DFT results

Crystal; Space group; System; Method; Remark; Result; lab value
Mn3Sn2; Pnma; -; DFT-r2SCAN; the magnetic order is undecided; "largest atomic moment 3.72 μB; magnetisation 1.34 T; size of the spin polarisation at Fermi level 51 %; lead of parallel spins over the best other order 2 meV per magnetic atom"; ordered moment = 3 μB (powder, for Mn, neutron diffraction at low temperature)
Dy3Co3Zn(021) slab; Cmcm; -; RPBE; -; adsorption energy of N by RPBE -1.30 eV; -
CaCu5-type YNi5; -; face: (0 0 1), rich: Ni; DFT-r2SCAN; -; "surface energy of the lowest termination of (001) at the Ni-rich limit 1.85 J/m²; work function of the lowest termination of (001) at the Ni-rich limit 2.38 eV"; -
BiSc8S4(100) slab; I4/m; -; r2SCAN+rVV10; -; surface energy 1.09 J/m2; -
Ni2Mo3Se4; P-1; -; DFT-r2SCAN; the magnetic order is undecided; net magnetic moment 0.27 μB/atom; -
CePt2In6Sn; I4/mmm; (001) surface; RPBE; -; "adsorption energy of CO by RPBE -0.88 eV; adsorption energy of COOH by RPBE -0.94 eV; adsorption energy of CO less that of COOH by RPBE 0.07 eV"; -
NbGaSi(111) slab; Cmcm; -; DFT-r2SCAN; -; work function 4.26 eV; -
Ag18In8GaAl9O36; P-3m1; -; r2SCANh; -; "calculated band gap with spin-orbit coupling 1.97 eV; density 6.87 g/cm³; energy above competing phases 89 meV/atom"; -
MoZn5; Immm; -; DFT-r2SCAN; -; net magnetic moment 0.00 μB/atom; -
Eu7Er8TiTe16; R-3m; -; r2SCAN+rVV10; -; formation energy -1.65 eV/atom; -
TiNb2B4(112) slab; Immm; -; DFT-r2SCAN; -; surface energy 3.14 J/m2; -
KNaSe; P4/nmm; -; r2SCAN+rVV10; -; formation energy -1.31 eV/atom; -